Simulation summary

When Au3Y3Sb4 (I-43d) is calculated with r2SCAN, quasi-harmonic to first order, the r2SCAN-calculated average linear thermal expansivity at T = 300 K is 13.3 10⁻⁶/K, the r²SCAN mean coefficient of linear thermal expansion (CLTE) between 300 and 1000 K is 13.6 10⁻⁶/K, the average Grüneisen parameter at 300 K (r2SCAN) is 2.06 and the r2SCAN thermal pressure coefficient at 300 K is 3.41 MPa/K. Measurements on GaSe (phase not stated) find a density of 5.03 g/cm³ (298 K). We ran r2SCAN+D4 on gamma-gallium(II) selenide (R3m) and found that its density ρ is 5.01 g/cm³ and its E_compound − E_competing phases is -92 meV/atom. We ran r2SCAN, static, by perturbation theory on Tl3TeO3F (R3) and found that its static powder d_eff is 9.53 pm/V and its static SHG d_max (parallel polarizations) is 22.29 pm/V. When Pd3Rb2S4 (Fddd) is calculated with HSE06, the net magnetization is 0.0 μB/atom. We ran r2SCAN+rVV10 on WAs2Te2 (P3m1) and found that its heat of formation is 0.0 eV/atom. We ran r2SCAN on PtNa2H6 (Fm-3m) and found that its dS/dΩ of the strongest Raman line within 1800–2800 cm⁻¹ is 764.9 10⁻⁹ per cm and steradian. Experimentally, Mo3Si (Pm-3n) has a density of 8.97 g/cm³ (A15, from lattice constants, X-ray). When A15 trimolybdenum silicide (Pm-3n) is calculated with r2SCAN, the density ρ is 9.00 g/cm³, the E_compound − E_competing phases is -63 meV/atom, the crystal binding energy relative to isolated atoms is 5.72 eV/atom and the DOS at the Fermi level is 0.44 per eV per atom. When LaIr2Ge2 (I4/mmm) is calculated with r2SCAN, the net magnetization is 0.0 μB/atom. We ran G₀W₀@r2SCAN (with r2SCAN's spin-orbit coupling added) on YAs2O4I (Amm2) and found that its calculated lowest direct energy gap at the G0W0 level including spin–orbit interaction is 3.51 eV and its calculated G₀W₀+SOC gap difference Eg(direct) − Eg(fundamental) is 0.05 eV. When ordered Ba0.5Sr0.5Cu (P-6m2) is calculated with r2SCAN+rVV10, the heat of formation is 0.0 eV/atom. When InBi (P4/nmm) is calculated with rev-vdW-DF2, the net magnetization is 0.0 μB/atom. When Cs2Te2 (Cmmm) is calculated with HSE06, the calculated minimum direct band gap is 1.34 eV. We ran r2SCAN+rVV10 on LaHCl (R-3m) and found that its V/N is 22 Å³ per atom. Experimentally, V2O5 (Pmmn) has a volume of 12.80 Å³/atom (292 K, diffraction). We ran r2SCAN on vanadium(V) oxide (Pmc21) and found that its V/N is 14 Å³ per atom. When CoCuLi2O4 (P2/m) (spin polarisation off) is calculated with r2SCAN+U, the density ρ is 4.92 g/cm³ and the DOS at the Fermi level is 0.351 per eV per atom. We ran r2SCAN on ScClF2 (P4/mmm) and found that its V/N is 20 Å³ per atom.